First-principles data

Within r²SCAN, GdInPt₄ [F4̄3m, No. 216] is found to have an average volume per atom of 18.3 Å³ per atom.
CaNiSi2 [Cmcm] was studied in r²SCAN, where its density equals 3.86 g cm⁻³, its energy above the lowest-energy combination of other phases equals -12 meV/atom, its cohesive energy (E_coh) equals 4.63 eV/atom and its DOS(E_F) equals 0.39 per eV per atom.
MgZr2N [R-3m] was studied in GGA-PBEsol, where its total magnetic moment per atom equals 0.00 μB per atom.
Within r²SCAN, an interstitial aluminum atom in BeGe₂N₄Zn [I4̄, No. 82] is found to have a change in total magnetic moment of the cell on adding one Al atom of 0.00 Bohr magnetons.
Within HSE06, RaZrO3 [Pm-3m] is found to have a total magnetic moment per atom of 0.00 μB per atom.
BBiO₃ [P2₁/c, No. 14] was studied in an optimally tuned hybrid (PBE-based), where its tuned percentage of short-range HF exchange equals 26.9 % and its ⟨r²⟩ − ⟨r⟩² of the Wannier function used for tuning equals 0.92 Å².
Na2Zn2C12O12·2H2O [P21/c] was studied in r²SCAN, where its total magnetic moment per atom equals 0.00 μB per atom.
Experiment gives AgInO2 (R-3m) a volume of 14.63 Å³/atom (diffraction). 2H delafossite AgInO₂ was studied in r²SCAN, where its average volume per atom equals 14.8 Å³ per atom.